First-principles data

When SrMgZn₂Ge₂ (P-3m1, no. 164) is calculated with DFT-PBEsol, the bulk modulus is 56 GPa.
We ran SevenNet-0 (machine-learned potential) on Ca₂Y₄SO₇ (R3m, no. 160) and found that its bulk modulus is 100 GPa.
When defect chalcopyrite zinc gallium telluride is calculated with DFT-PBEsol, the bulk modulus is 35 GPa. In experiments on ZnGa2Te4 (alloy, I-42m), the bulk modulus is 39.8 GPa (295 K, diamond-anvil X-ray diffraction to 12.1 GPa).
When BaTiP₂ (R-3m, no. 166) is calculated with DFT-PBEsol, the bulk modulus is 76 GPa.
We ran DFT-PBEsol on Li2MgZnN2 (R3m) and found that its bulk modulus is 112 GPa.
We ran DFT-PBEsol on TaRhIrAl (Pmmm, no. 47) and found that its bulk modulus is 251 GPa.
When LiTiRuP (F-43m, no. 216) is calculated with PET-OMat-S+D3(BJ) (machine-learned potential), the bulk modulus is 178 GPa.
When Hg₂Cd₂SeTe₃ (Fmm2, no. 42) is calculated with DFT-PBEsol, the bulk modulus is 44 GPa.